DFT results

vdW-DF-C09 run on tetragonal NbRu finished: average electron speed at the Fermi level = 4.681 10⁵ m/s
LDA run on GaAlNAs (Pmm2, #25), uniaxially strained by +1.5% along [100] finished: average electron speed at the Fermi level = 3.738 10⁵ m/s, strain energy = 0.722 meV atom⁻¹, stress along the uniaxial loading direction (positive for tension) = 0.698 GPa
PBE run on ZrNbMo2 (P2/m) (remark: doubtful) finished: average electron speed at the Fermi level = 4.270 10⁵ m/s
PBEsol run on LiIn3 (Pm-3m, #221) (remark: doubtful) finished: average electron speed at the Fermi level = 10.72 10⁵ m/s
PBEsol run on hcp Ni (P6_3/mmc, #194) (remark: doubtful) finished: average electron speed at the Fermi level = 1.949 10⁵ m/s
PBEsol run on Mg (Im-3m) (remark: doubtful) finished: average electron speed at the Fermi level = 11.27 10⁵ m/s, E − E(P63/mmc) = 15.70 meV atom⁻¹
PBEsol run on NiZnPb2 (P-3m1, #164) (remark: doubtful) finished: average electron speed at the Fermi level = 8.872 10⁵ m/s
WC run on PbSnP2 (P-6m2, #187) finished: average electron speed at the Fermi level = 7.260 10⁵ m/s
r2SCAN+SOC run on BiInAsSb (R3m, #160), same cell size and shape as BiAlAsSb (remark: doubtful) finished: average electron speed at the Fermi level = 10.17 10⁵ m/s
LDA run on FePdPt2 (P4/mmm, #123), same cell size and shape as FePdNi2 (remark: doubtful) finished: average electron speed at the Fermi level = 3.043 10⁵ m/s
LDA (VWN) run on BiI (Pm-3m) finished: average electron speed at the Fermi level = 7.999 10⁵ m/s
vdW-DF run on NiCoO2 (R-3m, #166), same cell size and shape as PtCoO2 finished: average electron speed at the Fermi level = 1.490 10⁵ m/s, maximum site-projected spin moment = 0.778 μ_B
r2SCAN run on RuCoPdNi (Pmmm, #47), (001)-plane biaxial strain: +3% (remark: doubtful) finished: average electron speed at the Fermi level = 4.759 10⁵ m/s
PBEsol run on TiWN2 (P-6m2, #187), (0001)-plane biaxial strain: -1% finished: average electron speed at the Fermi level = 2.357 10⁵ m/s, strain energy = 4.644 meV atom⁻¹, ⟨σ∥⟩ (tension positive) = -7.709 GPa
PBEsol run on Mg2CeLa (Fm-3m, #225), (001)-plane biaxial strain: +0.5% finished: average electron speed at the Fermi level = 1.122 10⁵ m/s, maximum site-projected spin moment = 0.794 μ_B, strain energy = 0.167 meV atom⁻¹, ⟨σ∥⟩ (tension positive) = 0.191 GPa
rev-vdW-DF2 run on YGa3 (Pm-3m, #221) (remark: doubtful) finished: average electron speed at the Fermi level = 7.682 10⁵ m/s
r2SCAN run on L21 Co2FeAl finished: average electron speed at the Fermi level = 5.855 10⁵ m/s, maximum site-projected spin moment = 2.930 μ_B [experimental value: CoFe0.5Al0.5 (Pm-3m): ordered moment 2.68 μB (film, 10 nm, for Fe, 300 K, XMCD sum rules)]
revPBE run on rocksalt ZrN (Fm-3m, #225) (remark: doubtful) finished: average electron speed at the Fermi level = 9.966 10⁵ m/s
PBE run on PtTe2 (P-3m1) (remark: doubtful) finished: average electron speed at the Fermi level = 5.585 10⁵ m/s
LAK run on TaZrN2 (P-6m2, #187) (remark: doubtful) finished: average electron speed at the Fermi level = 4.416 10⁵ m/s
SCAN run on NaCl-type WN (remark: doubtful) finished: average electron speed at the Fermi level = 7.989 10⁵ m/s
PBEsol run on CoPdSi2 (P4mm, #99) finished: average electron speed at the Fermi level = 3.676 10⁵ m/s
PBEsol run on MoSiC2 (P3m1, #156), (10-10)-plane biaxial strain: +3%, cell clamped out of plane finished: average electron speed at the Fermi level = 3.479 10⁵ m/s, strain energy = 32.93 meV atom⁻¹, ⟨σ∥⟩ (tension positive) = 14.33 GPa
LDA run on CuSnO2 (P4mm, #99) finished: average electron speed at the Fermi level = 3.534 10⁵ m/s